Calculations on neutral Sc on the Al site in AlInScN3 (P3m1) (under -1.5% of biaxial strain in the (0001) plane, 24-atom cell) with r2SCAN yield a theoretical widest band gap in the vicinity of the Fermi level of 1.766 eV and a theoretical occupied-unoccupied gap of 1.766 eV.
With PBEsol, we obtain for Cd2Th (P6/mmm) an E_form of -0.2 eV/atom.
With r2SCAN, we obtain for YCu (Pm-3m) a N(E) within ~0.4 eV of EF of 0.625 states/eV per atom.
Calculations on the (110) face of K3Cs (P4/mmm) (11.3 Å film) with PBEsol yield a surface formation energy of 0.1 J/m2.
Calculations on the (110) surface of CoAl3 (P4/mmm) (9.7 Å film) with LDA yield a work function φ of 4.7 eV.
Calculations on a neutral Cu monovacancy (next to 4 Al and 4 Cu) in D03 AlCu3 (32-atom cell, Al-rich) with PBE yield an energy of formation of 0.4 eV.
With SevenNet-0 (machine-learned potential), we obtain for the (10-10) face of NiAs-type PbPt (3.7 Å film) a surface formation energy of 0.6 J/m2.
With PET-OMAD-S+D3(BJ) (machine-learned potential), we obtain for SnZn2SiN4 (Pc) a Debye temperature from elastic constants of 547.5 K.
Calculations on a thin film exposing the (111) face of Au (about 7 Å thick, with Pt for the outermost Au) with PBEsol (remark: doubtful) yield a work function φ of 6.0 eV.
With PBE, we obtain for Ge-site Bi (site 2 of 2) in ZrHfGe2O8 (I-4) (1 in 4) a substitutional energy of 3.5 eV.
Calculations on a sheet of NbSeTe (P63mc) (1 layer) with LDA (remark: doubtful: it includes the strain energy of another functional's geometry) yield an E_form of -0.6 eV/atom.
With PET-OMat-S (machine-learned potential), we obtain for the (10-10) face of anti-NiAs-type NbN (7.5 Å film) a surface formation energy of 1.6 J/m2.
With PBEsol, we obtain for Fe substituting for Sc in ScAl2N3 (P63mc) (1 in 6) a length of lattice vector a of 3.212 Å, a lattice constant c of 15.41 Å, an avg. dopant–NN distance (4 neighbors) of 1.927 Å and an atomic volume change ΔΩ/Ω0 of -1.473 %.
Calculations on a nanosheet of GeAsSe (Pnna) (1 layer) with PBE+D3(BJ) yield an average electron effective mass of 0.99 m_0.
With LDA, we obtain for Li3NaH8O4Cl4 (C2/m) (remark: doubtful: it includes the strain energy of another functional's geometry) an E_form of -1.6 eV/atom.
With PBE, we obtain for K-site Ca in TiK2F6 (P-3m1) (1 in 6) a total spin magnetic moment of the cell of 1 μB and a maximum spin magnetic moment on a single atom of 0.241 μB.
With PBEsol, we obtain for the (110) face of CuNi (C2/m) (9.5 Å film) a surface formation energy of 2.5 J/m2.
With PBEsol, we obtain for C-site Si (site 3 of 3) in Ti3NbC4 (Pmmm) (1 in 16) a N(E) within ~0.4 eV of EF of 0.281 states/eV per atom.
With PBEsol, we obtain for Hf2LaKO6 (I-42m) a theoretical widest band gap in the vicinity of the Fermi level of 4.068 eV and a theoretical occupied-unoccupied gap of 4.068 eV.
With r2SCAN, we obtain for neutral Hf on the Ge site in scheelite-type HfGeO4 (24-atom cell, from the pure elements) an energy of formation of -5.0 eV.
With PBE, we obtain for FeB-type TiSi (Pnma) a length of lattice vector a of 6.535 Å, a lattice constant b of 3.645 Å and a lattice constant c of 5.008 Å. In experiments on TiSi (Pnma), a = 6.55, b = 3.64, c = 4.99 Å (published cell of synthetic TiSi, on the paper's own axes).
With PBE+D3(BJ), we obtain for cuprostibite (Cu2Sb) a N(E) within ~0.4 eV of EF of 0.302 states/eV per atom.
Calculations on the (11-20) face of GaScN2 (P3m1) (6.8 Å film) with LDA (remark: doubtful: it includes the strain energy of another functional's geometry) yield a surface formation energy of 1.6 J/m2.
With r2SCAN, we obtain for GeBi2Te4 (R3m) a mh* (harmonic average over directions) of 0.281 m_0.